GeS (R3m, no. 160)
functional: DFT-LDA
theoretical direct band gap: 0.310 eV
lab value: GeS (Pnma): smallest direct gap = 1.7 eV (single crystal, 20 K, photoreflectance)

Hf3CN2 (P-3m1, no. 164)
functional: PBEsol+SOC
volume: 11.7 Å3/atom

Sc2Co (I4/mcm, no. 140)
functional: GGA-PBE
volume: 18.6 Å3/atom
lab value: volume = 19.04 Å³/atom (diffraction)

antifluorite Li2Se (Fm-3m), -2% uniaxial strain along [111]
functional: GGA-PBE
theoretical direct band gap: 3.326 eV

LiAsO3 (R-3c)
functional: RPBE
CBM effective mass: 0.54 mₑ

NbFeAs (F-43m)
functional: DFT-LDA
bulk modulus: 219 GPa

C15 LaNi2 (Fd-3m)
functional: GGA-PBEsol
remark: doubtful
bulk resistivity at room temperature: 32.0 μΩ·cm

Be (P63/mmc)
functional: GGA-PBEsol
volume: 7.9 Å3/atom
lab value: volume = 8.11 Å³/atom (diffraction)

Ga2AlN3 (P3m1, no. 156)
functional: GGA-PBE
CBM effective mass: 0.19 mₑ

fcc Ag
functional: SCAN
volume: 17.0 Å3/atom
lab value: volume = 17.06 Å³/atom (diffraction)

Nb2MoCN2 (P3m1, no. 156)
functional: GGA-PBEsol
electronic density of states near the Fermi level (within about 0.2 eV): 0.234 states/eV per atom
Hill shear modulus: 222.7 GPa
VRH Young's modulus: 549.5 GPa
single-crystal elastic constant C11: 596.4 GPa
single-crystal elastic constant C12: 235.0 GPa
single-crystal elastic constant C13: 158.9 GPa

beta-brass (ZnCu)
functional: r²SCAN
single-crystal elastic constant C44: 98.92 GPa
Drude plasma energy ħω_p averaged over directions: 9.892 eV
orientationally averaged ρλ figure of merit: 7.101 10⁻¹⁶ Ω m²
ν_VRH: 0.361
lab value: C44 = 82.3 GPa (0 K, ultrasonic pulse-echo down to 4.2 K), Poisson's ratio = 0.356 (298 K, adiabatic, Hill average of single-crystal elastic constants, ultrasonic)